HSE06 run on MgBe4Se5 (I-4) finished: theoretical Eg^dir = 4.07 eV
HSE06 run on TlBaPrSc2Se2S4 (Cc) (remark: 4f levels left out) finished: theoretical Eg^dir = 2.24 eV
HSE06+D3 run on SiSe2 (P-3m1) finished: theoretical Eg^dir = 1.90 eV, ρ = 5.11 g/cm3, signed distance to the hull of all other phases (positive above) = 53 meV/atom; vs measured: SiSe2 (Ibam): density 3.65 g/cm³
HSE06 run on MgSn2O5 (Cmc2_1) finished: theoretical Eg^dir = 3.88 eV, ρ = 5.49 g/cm3, signed distance to the hull of all other phases (positive above) = 53 meV/atom
HSE06 run on BeGa2S4 (I-4) finished: theoretical Eg^dir = 3.90 eV
HSE06 run on Sn2IrO6 (P4_2/mnm) finished: theoretical Eg^dir = 1.71 eV, ρ = 8.38 g/cm3, signed distance to the hull of all other phases (positive above) = 37 meV/atom
HSE06 run on K2NaInP2 (Ibam) finished: theoretical Eg^dir = 1.91 eV
HSE06 run on PF3 (Cmc2_1) finished: theoretical Eg^dir = 6.91 eV
HSE06 run on NdB3O6 (C2/c) (remark: 4f levels left out) finished: theoretical Eg^dir = 7.45 eV
r2SCAN run on Lu5Y5Ni4Pt4Au2Sn2Bi4Sb4 (I-4) finished: theoretical Eg^dir = 0.30 eV
HSE06 run on YNbO4 (P2/c) finished: theoretical Eg^dir = 5.34 eV, theoretical E_gap with SO coupling = 4.97 eV; vs measured: YNbO4 (C2/c): optical gap 4.3 eV (luminescence excitation spectrum); YNbO4 (monoclinic fergusonite, C2/c): band gap 4.55 eV (powder, UV-vis diffuse reflectance)
HSE06 run on AgCdInS3 (Cm) finished: theoretical Eg^dir = 1.26 eV
r²SCAN+U run on CrF2 (Pbca) finished: theoretical Eg^dir = 2.25 eV
HSE06 run on In2GeSe (I-42d) finished: theoretical Eg^dir = 0.39 eV, ρ = 5.33 g/cm3, signed distance to the hull of all other phases (positive above) = 20 meV/atom
HSE06 run on Ge4O3Se5 (P2) finished: theoretical Eg^dir = 2.52 eV
HSE06 run on BaCaAlTaO6 (F-43m) finished: theoretical Eg^dir = 5.18 eV